Simulation summary

r2SCAN gives FeNi6Pt5 [Immm] a mean atomic volume of 12.8 Å^3/atom.

r2SCAN gives PbCrPuO6 [P-31c] a mean atomic volume of 14.4 Å^3/atom.

r2SCAN gives orthorhombic LaPt10Bi intermetallic [Pmmm, no. 47] a mean atomic volume of 18.5 Å^3/atom.

r2SCAN gives trigonal K3Li2PtF9 (potassium lithium platinum fluoride) [P-3m1, no. 164] a mean atomic volume of 13.6 Å^3/atom.

r2SCAN+U predicts that Tb2Cu(SO4)2(OH)4 [P21/c] has a mean atomic volume of 10.6 Å^3/atom. As measured, it has a volume of 10.72 Å³/atom (293 K, diffraction).

r2SCAN+rVV10 gives tetragonal Rb2SeBr4Cl2 [I4/mmm, no. 139] a mean atomic volume of 30.4 Å^3/atom.

r2SCAN+rVV10 predicts that trigonal ThSnCl6 (thorium tin chloride) [P-31c, no. 163] has a mean atomic volume of 30.4 Å^3/atom.

r2SCAN predicts that tetragonal LiPaAsN [P4/nmm, no. 129] has a mean atomic volume of 16.6 Å^3/atom.

r2SCAN predicts that monoclinic La3Ga2 intermetallic [C2/c, no. 15] has a mean atomic volume of 28.2 Å^3/atom.

r2SCAN+rVV10 gives Ba5InI4 [I4/m] a mean atomic volume of 43.8 Å^3/atom.

r2SCAN predicts that Th2Ni17-type Y2Zn17 has a mean atomic volume of 15.4 Å^3/atom. Measurements on Y2Zn17 (R-3m) find a volume of 16.07 Å³/atom (diffraction).

r2SCAN+rVV10 gives cubic Cs4SrCa3Br12 (cesium strontium calcium bromide) [Im-3m, no. 229] a mean atomic volume of 37.4 Å^3/atom.

r2SCAN+rVV10 predicts that monoclinic Rb3LiCe2Se6 (rubidium lithium cerium selenide) [C2/m, no. 12] has a mean atomic volume of 30.7 Å^3/atom.

r2SCAN predicts that Na2Cu2CrS4 [Cm] has a mean atomic volume of 18.0 Å^3/atom.

r2SCAN+rVV10 gives tetragonal Ba2PaSbS6 [P4/mmm, no. 123] a mean atomic volume of 28.2 Å^3/atom.

r2SCAN gives Ce2Fe12P7 [P-6] a mean atomic volume of 12.5 Å^3/atom.

r2SCAN+rVV10 predicts that monoclinic BaCa2LaTe4 (barium calcium lanthanum telluride) [P2/m, no. 10] has a mean atomic volume of 34.8 Å^3/atom.

r2SCAN+rVV10 predicts that K3CeP2S8 [P21/c] has a mean atomic volume of 25.7 Å^3/atom. Measurements on it find a volume of 26.32 Å³/atom (diffraction).

r2SCAN+rVV10 predicts that triclinic CaMg(HAsO4)2·2H2O [P-1, no. 2] has a mean atomic volume of 10.4 Å^3/atom.

r2SCAN gives tetragonal HfZrPt intermetallic [P4/mmm, no. 123] a mean atomic volume of 19.6 Å^3/atom.

r2SCAN+rVV10 gives tetragonal In2ZrCl5F [I4mm, no. 107] a mean atomic volume of 26.2 Å^3/atom.

r2SCAN gives monoclinic Rh2Pt2Cu intermetallic [C2/m, no. 12] a mean atomic volume of 14.0 Å^3/atom.

r2SCAN predicts that monoclinic Pt2TiAl intermetallic [C2/m, no. 12] has a mean atomic volume of 15.0 Å^3/atom.

r2SCAN gives orthorhombic V12CoAl3 intermetallic [Pmmm, no. 47] a mean atomic volume of 13.3 Å^3/atom.

r2SCAN gives tetragonal La2RhCu3As4 (lanthanum rhodium copper arsenide) [P-4m2, no. 115] a mean atomic volume of 18.4 Å^3/atom.

r2SCAN predicts that monoclinic SrCa6Ir intermetallic [C2/c, no. 15] has a mean atomic volume of 40.6 Å^3/atom.

r2SCAN+rVV10 predicts that NaPaI4 [C2/m] has a mean atomic volume of 39.5 Å^3/atom.

r2SCAN predicts that orthorhombic YNiB4 (yttrium nickel boride) [Pbam, no. 55] has a mean atomic volume of 9.6 Å^3/atom.

r2SCAN+U gives tetragonal Ba2YMn3O8 (barium yttrium manganese oxide) [P4/mmm, no. 123] a mean atomic volume of 12.8 Å^3/atom.

r2SCAN gives LaPd6Bi [P4/mmm] a mean atomic volume of 17.9 Å^3/atom.

r2SCAN+rVV10 predicts that orthorhombic Cs2IrS2 (cesium iridium sulfide) [Immm, no. 71] has a mean atomic volume of 28.2 Å^3/atom.

r2SCAN predicts that tetragonal MnRh4CuIn2 intermetallic [P4/mmm, no. 123] has a mean atomic volume of 14.9 Å^3/atom.